Simulation summary

- monoclinic Zr2PbBaO6 in Pm: MACE-MPA-0 (machine-learned potential) (remark: without LO-TO splitting) maximum zone-center phonon frequency (no LO-TO splitting) 721 cm-1
- SnZnSeTe in P3m1: WC (remark: doubtful: the gap is so narrow that the bands may be inverted) electron effective mass m* 0.30 m₀
- Zr2HfO6 in I4/mmm, at 6 GPa: GLLB-SC calculated Eg^dir 6.439 eV
- tetragonal NiBaS2 in P4/nmm, ε_[110] = -2%, uniaxial: DFT (PBEsol) mean lateral strain ε_lat 0.387 %
- hexagonal ZnSiN2 in P-6m2: r²SCAN+D3(BJ) B0 217 GPa
- orthorhombic Hg2SSe in Amm2: r²SCAN+SOC DOS within ~0.2 eV of EF 0.349 states/eV per atom, mean carrier speed at the Fermi energy 5.477 10⁵ m/s
- CaPb2Sn3O9 in P4mm: WC calculated VBM–CBM gap 1.22 eV
- tetragonal Ba3GeO5 in I4/mcm: DFT-LDA (remark: doubtful) average volume per atom 16.3 Å^3/atom
- monoclinic PtSSe in Cm, Cm site ordering: PBE+D3(BJ) average volume per atom 18.7 Å^3/atom
- orthorhombic ZrO2 in Pca21, ε_[100] = -2.4%, uniaxial: DFT (PBEsol) average volume per atom 11.1 Å^3/atom; vs experimental value: unstrained ZrO2 (Pca21): volume 11.28 Å³/atom (diffraction)
- hexagonal Sn3CrRb2O9 in P63/mmc: PBE+U formation enthalpy -1.92 eV per atom
- RbBi2 in Fd-3m: DFT-LDA average volume per atom 34.7 Å^3/atom
- CdI2-type HfS2, under biaxial strain of +2% in the (0001) plane, other dimensions fixed: PBE+D3(BJ) energy difference ΔE with respect to the unstrained lattice 8.628 meV per atom, mean in-plane stress σ∥ (positive = tensile) 3.210 GPa
- SnSiO4 in R-3m, at 4 GPa: HSE06@PBE calculated VBM–CBM gap 5.05 eV
- BN, free-standing 2D crystal, biaxial strain ε∥ = +2.25%: MS2 calculated Eg^dir 5.053 eV
- Cs4TiGeCl12 in R-3m, at 8 GPa: HSE03 calculated VBM–CBM gap 3.13 eV